Simulation summary

Q: What does DFT-PBEsol give for tetragonal YRu2Si2 (No. 139)?
A: The frequency of the lowest Γ-point optical mode (negative values denote imaginary frequencies) is 142.3 cm^-1.

Q: What does DFT-PBEsol give for rhombohedral InGaS3 (No. 155) (-0.8% (0001) biaxial strain)?
A: The effective mass of electrons is 0.08 m₀.

Q: What does DFT-PBEsol give for trigonal MgZnPI (No. 156) (+1.6% (0001) biaxial strain)?
A: The out-of-plane strain ε⊥ for the (0001) orientation is -0.836 %.

Q: What does DFT-PBEsol give for cubic Si7C (No. 215) (+5.4% shear, axes [110] and [001])?
A: The DOS within ~0.2 eV of EF is 0.090 states/eV per atom, the strain-induced change in total energy is 13.20 meV/atom and the shear component of the stress tensor is 4.444 GPa.

Task: estimate the DFT-PBE result for Y4Mn3Ga16 (P4/mmm).
Answer: largest local spin magnetic moment μ_spin 2.230 μB

Task: estimate the DFT-PBEsol result for rhombohedral Li4AgInSn2 (No. 166).
Answer: volume 17.7 A^3/atom

Task: estimate the DFT-PBE result for Hf2Ti2CN3 (Pmm2).
Answer: volume 11.0 A^3/atom

Task: estimate the DFT-r2SCAN result for a 2D sheet of W2Mo2S5Se3 (+2.4% in-plane uniaxial strain perpendicular to the shortest lattice vector) (remark: doubtful).
Answer: valence band maximum below the vacuum level 5.45 eV

Q: What does DFT-r2SCAN give for AlB2-type CaGa2?
A: The volume is 22.8 A^3/atom.

Task: estimate the PBE+D3(BJ) result for InGaS2 (P-6m2).
Answer: volume 23.8 A^3/atom

Q: What does DFT-r2SCAN give for rock-salt TiC (Fm-3m) (at 10 GPa)?
A: The DOS within ~0.2 eV of EF is 0.126 states/eV per atom and the melting point is 3538 K.
When TiC (Fm-3m) at ambient pressure is measured, the melting point is 3140 °C (mean value).

Task: estimate the DFT-PBE result for monoclinic YSc6InN8 (No. 12).
Answer: a 10.28 angstrom, unit-cell parameter b 4.605 angstrom, unit cell dimension c 9.147 angstrom, ρ 5.016 g/cm³, mean nearest-neighbour distance 2.250 angstrom and conventional unit cell angle β 116.4 degrees

Q: What does PBEsol+D3(BJ) give for zinc-blende AlP (No. 216) (+0.8% (001) biaxial strain)?
A: The effective mass of electrons is 0.32 m₀.

Task: estimate the PBE0 result for Sc4AlN5 (R-3m).
Answer: calculated bandgap energy 1.80 eV

Q: What does GW (G0W0@PBE) give for AlBNP (P3m1) (-2% biaxial strain in the (0001) plane) (remark: doubtful: the step to a band edge, which was taken from another method's bands, may not hold here)?
A: The calculated bandgap energy is 1.86 eV.

Task: estimate the Tersoff (force field) result for Si3Ge5 (Cm) (+1.5% biaxial strain in the (001) plane, other dimensions held).
Answer: strain-induced change in total energy 5.992 meV/atom and mean in-plane stress (negative in compression) 2.867 GPa

Task: estimate the DFT-PBE result for Hf2Rh3Zn3 (P4mm) (+1% biaxial strain in the (001) plane).
Answer: out-of-plane strain ε⊥ for the (001) orientation -1.399 %

Task: estimate the GFN1-xTB (tight binding) result for orthorhombic BN (No. 42) (-1.2% axial strain in the [100] direction).
Answer: strain-induced change in total energy 3.259 meV/atom and axial stress under uniaxial loading (tensile positive) -9.434 GPa

Task: estimate the DFT-PBEsol result for B2 RuAl (+0.75% (111) biaxial strain) (remark: without LO-TO splitting).
Answer: highest optical phonon frequency at Γ 328 cm^-1

Q: What does DFT-HSE06 give for trigonal ScGaN2 (No. 156) (at the lattice parameters of InGaN2)?
A: The calculated bandgap energy is 2.95 eV.

Task: estimate the PET-OMat-S (machine-learned potential) result for AlGa2N3 (P3m1).
Answer: C44 100.4 GPa

Task: estimate the MACE-MPA-0+D3(BJ) (machine-learned potential) result for Ba2ZrSnO6 (P4/mmm).
Answer: frequency of the lowest Γ-point optical mode (negative values denote imaginary frequencies) 83.41 cm^-1

Q: What does PET-OMat-S (machine-learned potential) give for KLaHf2O6 (Pmm2)?
A: The volume is 14.1 A^3/atom.

Q: What does GW (G0W0@PBE) give for hexagonal Na3Cl2Br (No. 187)?
A: The calculated bandgap energy is 6.47 eV.

Task: estimate the HSE06@PBE result for monoclinic WMo3S4Se4 (No. 6) (-3% (001) biaxial strain, out-of-plane dimension fixed).
Answer: calculated minimum direct band gap 1.396 eV

Task: estimate the GFN1-xTB (tight binding) result for 3C-SiC (No. 216).
Answer: calculated minimum direct band gap 3.830 eV
Experiment gives it a smallest direct gap of 6.0 eV (3C, 298 K).

Q: What does DFT-PBEsol give for 10H-ZnS (No. 186) (-1.6% (10-10) biaxial strain)?
A: The unit cell dimension c is 30.46 angstrom, the ρ is 4.285 g/cm³, the mean nearest-neighbour distance is 2.302 angstrom, the minimum first-shell coordination distance d_min of Zn is 2.300 angstrom, the d_max from Zn to its first coordination shell is 2.315 angstrom and the out-of-plane strain ε⊥ for the (10-10) orientation is 1.395 %.
In experiments on unstrained ZnS (phase not stated), the density is 4.09 g/cm³ (298 K, CVD). In experiments on unstrained ZnS (wurtzite 10H, P63mc), a = 3.824, c = 31.2 Å.

Task: estimate the DFT-PBEsol result for a 2D sheet of Ga2TeSe (remark: doubtful).
Answer: electron affinity χ 4.17 eV

Task: estimate the DFT-r2SCAN result for rhombohedral ZnTe (No. 160).
Answer: volume 28.6 A^3/atom
Experiment gives ZnTe (F-43m) a volume of 28.22 Å³/atom (diffraction).

Q: What does revPBE give for Au (Im-3m)?
A: The volume is 18.5 A^3/atom.
Experiment gives Au (Fm-3m) a volume of 16.96 Å³/atom (diffraction).

Task: estimate the DFT-PBEsol result for TiW (Cmmm) (-3% uniaxial strain along [010]).
Answer: d_max from Ti to its first coordination shell 2.743 angstrom and strain averaged over the two transverse directions 1.109 %

Q: What does DFT-r2SCAN give for WSiC2 (P63mc)?
A: The calculated bandgap energy is 0.00 eV.